Calculated properties

1. Ca3MgO4 in Cmmm, Ga substituting for Mg, 1 in 4: HSE06 hybrid DFT calculated widest gap in the density of states around E_F 2.522 eV, calculated gap between the highest occupied and lowest unoccupied levels 1.275 eV, M_tot per cell 1 Bohr magnetons, largest single-site spin moment (m_max) 0.384 Bohr magnetons
2. Gd1 Nb1 O4 in C2/c, Bi_Nb center, 1 in 4: r²SCANh calculated widest gap in the density of states around E_F 3.428 eV, calculated gap between the highest occupied and lowest unoccupied levels 3.428 eV, M_tot per cell 28 Bohr magnetons, largest single-site spin moment (m_max) 6.949 Bohr magnetons; vs expt.: undoped Gd1 Nb1 O4 (monoclinic fergusonite, C2/c): band gap 4.93 eV (powder, UV-vis diffuse reflectance)
3. N3 W1 Y1 in R3c: HSE06 hybrid DFT calculated widest gap in the density of states around E_F 2.509 eV, calculated gap between the highest occupied and lowest unoccupied levels 2.509 eV
4. In1 Nb1 O3, V_Nb^{0} center in a sheet, 30-atom cell: HSE06 hybrid DFT calculated widest gap in the density of states around E_F 1.929 eV, calculated gap between the highest occupied and lowest unoccupied levels 1.929 eV, M_tot per cell 1 Bohr magnetons
5. Cd1 S3 Zn2 in P31m, As_S center (next to 2 Cd and 2 Zn), 1 in 18: r2SCAN meta-GGA calculated widest gap in the density of states around E_F 1.473 eV, calculated gap between the highest occupied and lowest unoccupied levels 0.000 eV
6. In3 N8 Sc5 in P4mm, Pb_In center (site 2 of 3), 8.33% Pb: HSE06 hybrid DFT (remark: doubtful: a missing or small moment may come from starting with too little spin, or none) calculated widest gap in the density of states around E_F 0.963 eV, calculated gap between the highest occupied and lowest unoccupied levels 0.000 eV, M_tot per cell 0.000 Bohr magnetons, largest single-site spin moment (m_max) 0.000 Bohr magnetons
7. C1 Li1 N1 S1 in Pnma, V_S^{0} center, 32-atom cell: GW (G0W0@r²SCAN) calculated widest gap in the density of states around E_F 6.377 eV, calculated gap between the highest occupied and lowest unoccupied levels 6.377 eV
8. Cd4 Hg1 Se6 Zn1 in P3m1, Se_i^{0} center, 48-atom cell: MN12-SX calculated widest gap in the density of states around E_F 0.859 eV, calculated gap between the highest occupied and lowest unoccupied levels 0.859 eV
9. Cl6 Cs1 In1 K2 in R3, In_i^{0} center, 40-atom cell: HSEsol calculated widest gap in the density of states around E_F 1.852 eV, calculated gap between the highest occupied and lowest unoccupied levels 1.096 eV, M_tot per cell 1 Bohr magnetons, largest single-site spin moment (m_max) 0.371 Bohr magnetons
10. Bi2 O6 Sr1 in P-31m: CAM-B3LYP calculated widest gap in the density of states around E_F 5.772 eV, calculated gap between the highest occupied and lowest unoccupied levels 5.772 eV; vs expt.: optical gap 2.0 eV (diffuse reflectance)
11. Al7 P1 Sb6 in I-4m2: PBEsol+D3 calculated widest gap in the density of states around E_F 0.811 eV, calculated gap between the highest occupied and lowest unoccupied levels 0.811 eV
12. Pt1 S2 Se2 Ti1 in Pm: MS0 calculated widest gap in the density of states around E_F 0.808 eV, calculated gap between the highest occupied and lowest unoccupied levels 0.808 eV
13. Ni1 O6 Sr1 Te1 in P312, Ar_i^{0} center, 27-atom cell: HSE06 hybrid DFT calculated widest gap in the density of states around E_F 2.526 eV, calculated gap between the highest occupied and lowest unoccupied levels 2.526 eV
14. Rb2PdSe2 in Immm, neutral Pd interstitial, 35-atom cell: r2SCAN meta-GGA calculated widest gap in the density of states around E_F 0.704 eV, calculated gap between the highest occupied and lowest unoccupied levels 0.704 eV
15. Hg2 O4 W1 in C2/c, V_Hg^{0} center, 28-atom cell: HSE06 hybrid DFT calculated widest gap in the density of states around E_F 2.232 eV, calculated gap between the highest occupied and lowest unoccupied levels 2.232 eV
16. Cr2 O6 Sc1 V1 in R3, Sc_Cr^{0} center (site 2 of 2), 40-atom cell: HSE06 hybrid DFT calculated widest gap in the density of states around E_F 2.863 eV, calculated gap between the highest occupied and lowest unoccupied levels 2.863 eV, M_tot per cell 13 Bohr magnetons, largest single-site spin moment (m_max) 2.588 Bohr magnetons